First-principles data

| Crystal | Symmetry | Case | Theory | Result | observed |
|---|---|---|---|---|---|
| strontium magnesium selenide (SrMgSe2) | R-3m | -0.75% biaxial strain in the (0001) plane | DFT-PBEsol | lattice constant a 4.094 Å; lattice constant c 20.28 Å; density 4.567 g/cm³; mean distance to the nearest neighbour 2.847 Å; shortest distance from Mg to its first shell of neighbours 2.782 Å; longest distance from Mg to its first shell of neighbours 2.782 Å | - |
| Sn5SbAs6 | Cm | - | DFT-PBE | lattice constant a 7.304 Å; lattice constant b 12.05 Å; lattice constant c 7.868 Å; density 6.157 g/cm³; mean distance to the nearest neighbour 2.708 Å; β of the conventional cell 114.9 ° | - |
| KMnSbO4 | R-3 | - | PBE+U | lattice constant a 5.446 Å; lattice constant c 30.14 Å | - |
| tungsten molybdenum rhenium selenide (WMo2ReSe8) | Pmm2 | -1% biaxial strain in the (010) plane | PBE+D3(BJ) | lattice constant a 3.219 Å; lattice constant b 12.81 Å; lattice constant c 5.615 Å; density 8.562 g/cm³; mean distance to the nearest neighbour 2.516 Å; shortest distance from W to its first shell of neighbours 2.522 Å | - |
| ordered Sn0.5Ge0.5 | Cm | +0.5% biaxial strain in the (001) plane | DFT-PBE | lattice constant a 6.205 Å; lattice constant b 5.644 Å; lattice constant c 11.03 Å; density 6.582 g/cm³; mean distance to the nearest neighbour 2.773 Å; shortest distance from Ge to its first shell of neighbours 2.688 Å | - |
| Pt-Ni-Al compound PtNi3Al4 | R3 | - | DFT-PBEsol | lattice constant a 6.583 Å; lattice constant c 8.106 Å; density 7.846 g/cm³; mean distance to the nearest neighbour 2.423 Å; shortest distance from Ni to its first shell of neighbours 2.413 Å; longest distance from Ni to its first shell of neighbours 2.885 Å | - |
| Ge2InSbTe5 | P-3m1 | - | rev-vdW-DF2 | lattice constant a 4.233 Å; lattice constant c 34.62 Å; density 6.306 g/cm³; mean distance to the nearest neighbour 2.930 Å; shortest distance from In to its first shell of neighbours 2.936 Å; longest distance from In to its first shell of neighbours 3.107 Å | density = 6.4356 g/cm³ (trigonal, X-ray density from lattice parameters) |
| YAlTaNbO8 | P2 | +1% uniaxial strain along [010] | DFT-PBE | lattice constant a 4.806 Å; lattice constant b 5.788 Å; lattice constant c 5.097 Å; density 6.065 g/cm³; mean distance to the nearest neighbour 1.939 Å; shortest distance from Y to its first shell of neighbours 2.182 Å | - |
| ordered W0.25Mo0.75 | Pmma | - | DFT-PBEsol | lattice constant a 3.135 Å; lattice constant b 4.435 Å; lattice constant c 8.872 Å; density 12.70 g/cm³; mean distance to the nearest neighbour 2.713 Å; shortest distance from W to its first shell of neighbours 2.715 Å | - |
| WSeTe | P63mc | -1% uniaxial strain along [11-20] | PBE+D3(BJ) | lattice constant a 3.382 Å; lattice constant c 13.26 Å; density 9.926 g/cm³; mean distance to the nearest neighbour 2.598 Å; shortest distance from Se to its first shell of neighbours 2.540 Å; longest distance from Se to its first shell of neighbours 2.547 Å | - |
| ordered CdS0.5Se0.25Te0.25 | Pm | at 0.5 GPa | DFT-PBEsol | lattice constant a 6.991 Å; lattice constant b 4.273 Å; lattice constant c 7.389 Å; density 5.419 g/cm³; mean distance to the nearest neighbour 2.567 Å; shortest distance from Te to its first shell of neighbours 2.741 Å | - |
| ordered Ge0.5Si2Sn0.5C2 | Imm2 | -2% biaxial strain in the (001) plane | DFT-PBE | lattice constant a 3.060 Å; lattice constant b 17.68 Å; lattice constant c 4.716 Å; density 4.580 g/cm³; mean distance to the nearest neighbour 1.973 Å; shortest distance from C to its first shell of neighbours 1.868 Å | - |
| yttrium scandium oxide (Y3ScO6) | P3m1 | - | DFT-r2SCAN | lattice constant a 3.599 Å; lattice constant c 11.53 Å; density 5.234 g/cm³; mean distance to the nearest neighbour 2.219 Å; shortest distance from Sc to another atom 2.098 Å | - |
| potassium rubidium bismuth chloride (K2RbBiCl6) | Fm-3m | at 4.5 GPa | DFT-PBEsol | lattice constant a 10.76 Å; density 3.118 g/cm³; mean distance to the nearest neighbour 2.857 Å; shortest distance from Rb to its first shell of neighbours 2.786 Å; longest distance from Rb to its first shell of neighbours 2.786 Å; change in volume -15.52 % | - |
| In6PAs4Sb | P3m1 | +2.4% uniaxial strain along [0001] | DFT-PBE | lattice constant a 4.375 Å; lattice constant c 22.11 Å; density 5.171 g/cm³; mean distance to the nearest neighbour 2.686 Å; shortest distance from As to its first shell of neighbours 2.692 Å; longest distance from As to its first shell of neighbours 2.719 Å | - |
| Si5C7 | Amm2 | at 0.5 GPa | rev-vdW-DF2 | lattice constant a 6.721 Å; lattice constant b 2.833 Å; lattice constant c 16.36 Å; density 2.393 g/cm³; mean distance to the nearest neighbour 1.668 Å; shortest distance from C to its first shell of neighbours 1.437 Å | - |
| NbW2MoSe8 | Pmm2 | - | PBE+D3(BJ) | lattice constant a 3.317 Å; lattice constant b 12.64 Å; lattice constant c 5.747 Å; density 8.190 g/cm³; mean distance to the nearest neighbour 2.540 Å; shortest distance from Mo to its first shell of neighbours 2.536 Å | - |
| barium iron indium oxide (Ba4Fe2In2O9) | Fmmm | - | PBE+U | lattice constant a 8.456 Å; lattice constant b 8.711 Å; lattice constant c 16.16 Å | - |
| titanium tungsten oxide (TiWO5) | Pmn21 | +1% biaxial strain in the (001) plane | DFT-PBEsol | lattice constant a 3.829 Å; lattice constant b 3.890 Å; lattice constant c 12.46 Å; density 5.577 g/cm³; mean distance to the nearest neighbour 1.811 Å; shortest distance from O to its first shell of neighbours 1.697 Å | - |
| potassium cadmium phosphide (K4CdP2) | R-3m | -0.8% uniaxial strain along [11-20] | DFT-r2SCAN | lattice constant a 5.683 Å; lattice constant c 27.12 Å; density 2.183 g/cm³; mean distance to the nearest neighbour 2.911 Å; shortest distance from K to its first shell of neighbours 3.237 Å; longest distance from K to its first shell of neighbours 3.963 Å | unstrained K4CdP2 (R-3m): a = 5.681 Å (single crystal, single-crystal X-ray diffraction) |
| Ta2O5 | Pmmn | -1.5% biaxial strain in the (100) plane | DFT-PBEsol | lattice constant a 3.886 Å; lattice constant b 12.82 Å; lattice constant c 3.810 Å; density 7.734 g/cm³; mean distance to the nearest neighbour 1.925 Å; shortest distance from Ta to its first shell of neighbours 1.893 Å | unstrained Ta2O5 (phase not stated): density = 7.93 g/cm³ (298 K) |
| Ca-Mn-Pd compound CaMn4Pd | Cmc21 | - | DFT-PBE | lattice constant a 4.088 Å; lattice constant b 15.53 Å; lattice constant c 6.690 Å | - |
| ordered Ba0.5Ca0.5SnO3 | P4/mmm | - | DFT (LDA) | lattice constant a 4.026 Å; lattice constant c 8.039 Å; density 6.511 g/cm³; mean distance to the nearest neighbour 2.164 Å | - |
| h-BN | P63/mmc | -2.25% biaxial strain in the (0001) plane | rev-vdW-DF2 | lattice constant a 2.453 Å; lattice constant c 6.521 Å; density 2.425 g/cm³; mean distance to the nearest neighbour 1.417 Å; shortest distance from B to its first shell of neighbours 1.417 Å; longest distance from B to its first shell of neighbours 1.417 Å | unstrained BN (hexagonal, P63/mmc): a = 2.51, c = 6.69 Å (293 K); unstrained BN (layered, graphite-like, P63/mmc): density = 2.25 g/cm³ |
| actinium hydride (AcH2) | Fm-3m | -0.75% uniaxial strain along [111] | DFT-r2SCAN | lattice constant a 5.909 Å; density 7.373 g/cm³; mean distance to the nearest neighbour 2.553 Å; shortest distance from Ac to its first shell of neighbours 2.553 Å; longest distance from Ac to its first shell of neighbours 2.561 Å; mean transverse strain 0.125 % | unstrained AcH2 (CaF2 type, Fm-3m): density = 8.35 g/cm³ (hydrogen content uncertain, AcH2+x, X-ray diffraction); unstrained AcH2 (fcc, Fm-3m): a = 5.67 Å |
| scandium indium gallium nitride (Sc3InGa2N6) | Cm | +0.75% biaxial strain in the (001) plane | DFT-PBEsol | lattice constant a 16.24 Å; lattice constant b 3.173 Å; lattice constant c 5.396 Å; density 6.020 g/cm³; mean distance to the nearest neighbour 2.153 Å; shortest distance from Ga to its first shell of neighbours 2.097 Å | - |
| nickel gallium arsenide (Ni2GaAs) | Pmn21 | -1% uniaxial strain along [010] | DFT-PBE | lattice constant a 3.495 Å; lattice constant b 5.396 Å; lattice constant c 5.858 Å; density 7.879 g/cm³; mean distance to the nearest neighbour 2.365 Å; shortest distance from Ni to its first shell of neighbours 2.330 Å | - |
| Nb4V2C3N3 | P3m1 | - | DFT-PBEsol | lattice constant a 3.066 Å; lattice constant c 14.89 Å; density 7.553 g/cm³; mean distance to the nearest neighbour 2.134 Å; shortest distance from C to its first shell of neighbours 2.042 Å; longest distance from C to its first shell of neighbours 2.219 Å | - |
| hafnium nickel silicide (Hf2Ni3Si4) | Cmce | +1% biaxial strain in the (001) plane | DFT-r2SCAN | lattice constant a 5.199 Å; lattice constant b 13.70 Å; lattice constant c 6.776 Å; density 8.880 g/cm³; mean distance to the nearest neighbour 2.408 Å; shortest distance from Ni to its first shell of neighbours 2.290 Å | - |
| manganese nickel phosphide (Mn2Ni5P7) | Cmc21 | - | DFT-PBE | lattice constant a 23.09 Å; lattice constant b 5.828 Å; lattice constant c 5.070 Å | - |
| ordered InP0.5As0.25Sb0.25 | Cm | - | DFT-r2SCAN | lattice constant a 14.37 Å; lattice constant b 4.324 Å; lattice constant c 7.493 Å; density 5.200 g/cm³; mean distance to the nearest neighbour 2.604 Å; β of the conventional cell 99.99 ° | - |
| SbB2As3 | P-6m2 | +2% biaxial strain in the (0001) plane | PBE+D3(BJ) | lattice constant a 3.510 Å; lattice constant c 24.19 Å; density 4.735 g/cm³; strain normal to the (0001) plane -0.450 % | - |